DFT results

C4 Ge1 Si9 (No. 8); GFN1-xTB (tight binding); electronic DOS in a window of about ±0.4 eV centered on the Fermi energy: 0.086 states/eV per atom
Co2 Si1 Sn1 (No. 44), -3% (100) biaxial strain, out-of-plane dimension fixed; DFT (PBE); electronic DOS in a window of about ±0.4 eV centered on the Fermi energy: 0.593 states/eV per atom; half-trace of the in-plane stress tensor (compression negative): -12.72 GPa
AuMnSb (I-4m2); r2SCAN meta-GGA; electronic DOS in a window of about ±0.4 eV centered on the Fermi energy: 0.140 states/eV per atom; maximum atom-resolved spin moment: 4.360 μ_B; vs experiment: AuMnSb (F-43m): ordered moment = 4.2 μB (for Mn)
GaSb (Pa-3), at 2 GPa; DFT (PBEsol); electronic DOS in a window of about ±0.4 eV centered on the Fermi energy: 0.204 states/eV per atom; ΔH relative to R-3m: -164.1 meV per atom
Co1 Ni3 Si8 (No. 47); DFT (PBE) (remark: doubtful); electronic DOS in a window of about ±0.4 eV centered on the Fermi energy: 0.215 states/eV per atom
Cr2 Cu1 S4 (No. 227); DFT-LDA; electronic DOS in a window of about ±0.4 eV centered on the Fermi energy: 0.469 states/eV per atom; spin polarisation of the electronic states near the Fermi level: 76.23 %; maximum atom-resolved spin moment: 2.438 μ_B
Mo2 Te8 V1 W1 (No. 6); PBE+D3(BJ); electronic DOS in a window of about ±0.4 eV centered on the Fermi energy: 0.364 states/eV per atom
InGa5N2As4 (Pm); rSCAN; electronic DOS in a window of about ±0.4 eV centered on the Fermi energy: 0.076 states/eV per atom
Al4 C4 Ta1 (No. 164); RPBE; electronic DOS in a window of about ±0.4 eV centered on the Fermi energy: 0.112 states/eV per atom
Ba2 Cu3 O8 Y1 (No. 123), -3% (001) biaxial strain; SCAN (remark: doubtful); electronic DOS in a window of about ±0.4 eV centered on the Fermi energy: 0.402 states/eV per atom
α-domeykite (Cu3As), -2.25% axial strain in the [001] direction; DFT-LDA; electronic DOS in a window of about ±0.4 eV centered on the Fermi energy: 0.243 states/eV per atom; energy relative to the unstrained structure: 2.280 meV per atom; uniaxial stress (tension positive): -2.276 GPa
Pd4 S5 Se3 (No. 146), +1.6% (0001) biaxial strain; DFT (PBE); electronic DOS in a window of about ±0.4 eV centered on the Fermi energy: 0.602 states/eV per atom; energy relative to the unstrained structure: 3.507 meV per atom; half-trace of the in-plane stress tensor (compression negative): 1.821 GPa
Al3 Co1 Ni2 (No. 123), +2% (001) biaxial strain; DFT-LDA; electronic DOS in a window of about ±0.4 eV centered on the Fermi energy: 0.495 states/eV per atom; spin polarisation of the electronic states near the Fermi level: 2.24 %; maximum atom-resolved spin moment: 0.208 μ_B; energy relative to the unstrained structure: 5.322 meV per atom; half-trace of the in-plane stress tensor (compression negative): 3.957 GPa
ZrRuP (Pnma), -1% uniaxial strain along [001]; DFT (PBEsol); electronic DOS in a window of about ±0.4 eV centered on the Fermi energy: 0.536 states/eV per atom; energy relative to the unstrained structure: 1.341 meV per atom; uniaxial stress (tension positive): -3.005 GPa
Se8 Si1 Sn3 (No. 12), using the Ti3SiSe8 cell parameters; DFT (PBE); electronic DOS in a window of about ±0.4 eV centered on the Fermi energy: 0.288 states/eV per atom
Zr3CN2 (C2/m); PW91; electronic DOS in a window of about ±0.4 eV centered on the Fermi energy: 0.294 states/eV per atom